Computed values

crystal & space group & case & functional & remark & highest zone-center phonon [cm-1] & experiment \\
\hline
2H-SiC & No. 186 & +1.6% biaxial strain in the (11-20) plane & GGA-PBEsol & without LO-TO splitting & 794 & unstrained SiC (3-layer polytype, F-43m): highest zone-centre phonon = 795 cm⁻¹ (Raman) \\
LaAlBr6 & No. 225 & - & AM05 & without LO-TO splitting & 268 & - \\
V4CoAg & P4/mmm & on the lattice of Ti4CoAg & r²SCAN & without LO-TO splitting & 259 & - \\
TaGaSeCl4 & C2 & -3% uniaxial strain along [100], other dimensions held & r²SCAN+rVV10 & without LO-TO splitting & 367 & - \\
Rh2PtIn & No. 123 & - & PET-OMat-S (machine-learned potential) & without LO-TO splitting & 208 & - \\
ordered In0.8Al0.2Sb0.6As0.4 & No. 44 & - & GGA-PBEsol & without LO-TO splitting & 305 & - \\
HfCo3 & No. 221 & on the lattice of HfIr3 & PET-OMat-S (machine-learned potential) & without LO-TO splitting & 152 & - \\
ordered Sn0.0625Ge0.75Si0.1875 & No. 156 & - & r²SCAN & without LO-TO splitting & 397 & - \\
roquesite (CuInS2) & - & +2% biaxial strain in the (001) plane & SOGGA & without LO-TO splitting & 315 & unstrained CuInS2 (I-42d): highest zone-centre phonon = 328 cm⁻¹ (infrared spectroscopy) \\
TiPdGe & No. 62 & - & r²SCAN & without LO-TO splitting & 283 & - \\
Fr2AgGaF6 & No. 225 & -1.5% biaxial strain in the (111) plane & HSE & without LO-TO splitting & 504 & - \\
Sr2ZnO3 & No. 71 & - & GGA-PBEsol & without LO-TO splitting & 534 & - \\
ordered In0.6Al0.4As0.8Sb0.2 & No. 160 & - & GFN1-xTB (tight binding) & without LO-TO splitting & 319 & - \\
KSnH & No. 40 & -1% biaxial strain in the (001) plane & PET-OMAD-S (machine-learned potential) & without LO-TO splitting & 1447 & - \\
Ba3SrTa2O9 & No. 164 & -1.2% biaxial strain in the (10-10) plane & PET-OMat-S (machine-learned potential) & without LO-TO splitting & 816 & - \\
LuAuSi & No. 186 & - & GGA-PBEsol & without LO-TO splitting & 299 & - \\
SrRh2Sn2 & No. 139 & - & PET-OMAD-S (machine-learned potential) & without LO-TO splitting & 227 & - \\
InSbGeTe4 & No. 160 & - & r²SCAN+rVV10 & without LO-TO splitting & 173 & - \\
AgCuZn4 & No. 123 & - & MACE-MPA-0 (machine-learned potential) & without LO-TO splitting & 197 & - \\
Cu2NiSn & P4/mmm & - & MACE-MPA-0 (machine-learned potential) & without LO-TO splitting & 205 & - \\
MgScTiCSn & No. 47 & +1.5% uniaxial strain along [010] & HSE & without LO-TO splitting & 593 & - \\
CsCl-type KH & Pm-3m & +2.4% biaxial strain in the (001) plane & r²SCAN & without LO-TO splitting & 389 & - \\
MgZn2In2Se6 & No. 1 & +2% biaxial strain in the (100) plane, other dimensions held & HSE & without LO-TO splitting & 300 & - \\
CaGa2S3Se & P1 & - & r²SCAN & without LO-TO splitting & 376 & - \\